[r2SCAN+rVV10] rhombohedral Br1 Sn1 Te1 Tl1 [R3m]: ΔE_f = -0.58 eV atom⁻¹
[r²SCAN] tetragonal Ba1 O6 Ra1 Sn2 [P4/mmm]: ΔE_f = -2.41 eV atom⁻¹
[r²SCAN] Na3Sc(BO3)2 [Pnnm]: ΔE_f = -2.66 eV atom⁻¹
[r2SCAN+rVV10] KSb2 [C2/m]: ΔE_f = -0.38 eV atom⁻¹
[r²SCAN] β-GaO(OH) [Pmn21]: ΔE_f = -1.71 eV atom⁻¹ [lab value: GaO(OH) (Pnma): formation enthalpy = -705.1 kJ/mol (powder, from solubility measurements and heat-capacity entropy)]
[r2SCAN+rVV10] tetragonal B1 S4 [I41/amd]: ΔE_f = -0.10 eV atom⁻¹
[r²SCAN] MgZrF6 [R-3]: ΔE_f = -3.97 eV atom⁻¹
[r2SCAN+rVV10] tetragonal Ba1 Cu2 Sb2 [I4/mmm]: ΔE_f = -0.52 eV atom⁻¹